TaNbRh6 [P4/mmm, #123] | DFT (PBE) (remark: doubtful: it includes the strain energy of another functional's geometry) | energy of formation -0.54 eV per atom
InGa3TeSe3 [P3m1, #156], biaxially strained by +1.5% in the (0001) plane, cell otherwise fixed | r2SCAN+rVV10 | energy relative to the unstrained cell 4.053 meV/atom | mean in-plane stress, positive in tension 1.542 GPa
zinc-blende BP [F-43m], +1.2% biaxial strain in the (110) plane | revPBE+D3(BJ) | calculated smallest direct gap 3.206 eV [observed: BP (F-43m): smallest direct gap = 4.25 eV (film, photo- and electroreflectance)]
Ba2ZrPbO6 [P4/mmm], +1% uniaxial strain along [001] | r2SCAN meta-GGA | energy relative to the unstrained cell 1.097 meV/atom | uniaxial stress, positive in tension 2.270 GPa
PbAl2TiO6 [I-42m] | DFT (PBE) | mean electron mass 1.53 electron masses
GeSiO4 [C2221, #20], +1% [001] uniaxial strain | DFT (PBEsol) | energy relative to the unstrained cell 0.168 meV/atom | uniaxial stress, positive in tension 0.410 GPa
TiCoPt3Si10 [R3m, #160] | PET-OMat-S (machine-learned potential) (remark: without LO-TO splitting) | top optical phonon 383 cm⁻¹
Na2TaNbN4 [C2/m, #12] | DFT (PBE) | lattice constant a 11.54 Å | lattice constant b 3.136 Å | lattice constant c 5.432 Å | density 6.432 g/cm³ | mean distance to the nearest neighbour 2.216 Å | β of the conventional cell 99.02 °
cubic perovskite strontium zirconate | GW (G0W0 from PBE) | calculated smallest direct gap 5.184 eV
ferroelectric lithium tantalate [R3c, #161], ε_biax = -1.2% in the (11-20) plane | DFT-LDA | calculated smallest direct gap 3.796 eV [observed: unstrained LiTaO3 (R3c): smallest direct gap = 4.9 eV (298 K)]
bcc cobalt | WC | net moment 1.68 μB per atom [observed: saturation moment per atom = 1.41 μB (bcc)]
Ni4Cd3Ge3 [P2/m] | DFT (PBEsol) | shortest distance from Cd to its first shell of neighbours 2.573 Å | longest distance from Cd to its first shell of neighbours 3.121 Å
Ba3ZrPb2O9 [P4/mmm, #123] | DFT (PBE) (remark: doubtful: it includes the strain energy of another functional's geometry) | energy of formation -2.19 eV per atom
Cd2GaTaAs4 [Pmm2, #25] | rev-vdW-DF2 (remark: doubtful: the pseudopotential, basis or grid may have caused an error; without LO-TO splitting) | top optical phonon 249 cm⁻¹
titanium orthosilicate (TiSiO4) [Cmmm, #65] | DFT (PBEsol) | transverse speed of sound in a polycrystal 5.916 km/s | elastic Debye temperature 935.0 K
sphalerite zinc telluride | HSE06+D3(BJ) | calculated band gap 2.28 eV [observed: band gap = 2.26 eV (cubic, 300 K)]
WReS2Se2 [P-6m2, #187], ε_biax = +2.25% in the (0001) plane | DFT-LDA | calculated band gap 0.00 eV
SiSn [P63mc, #186], ε_biax = +1% in the (0001) plane | DFT (PBE) | lowest optical phonon at the zone centre (negative if imaginary) 46.68 cm⁻¹
HfTiSi4 [F222, #22], at 5 gigapascals | PET-OMat-S (machine-learned potential) | volume 14.7 Å³ per atom
La3C2I [P-3m1] | PET-OMAD-S (machine-learned potential) | energy of formation -0.41 eV per atom
epsilon-zirconium dihydride [I4/mmm, #139], at 8 gigapascals | PW91 | volume 8.7 Å³ per atom [observed: ZrH2 (I4/mmm) at ambient pressure: volume = 9.13 Å³/atom (diffraction)]
CrOsHgZn [P4mm, #99], at 8 gigapascals | DFT (PBEsol) | volume 14.6 Å³ per atom
Hf3Co2Si3 [Cmcm, #63], ε_biax = -1% in the (001) plane | DFT (PBE) | density of states within about 0.4 eV of the Fermi level 0.710 states/eV per atom | energy relative to the unstrained cell 3.671 meV/atom | mean in-plane stress, positive in tension -3.736 GPa
Mg2CdZnO4 [P4/mmm] | LAK (remark: doubtful) | hole mass (harmonic mean over directions) 0.658 m_e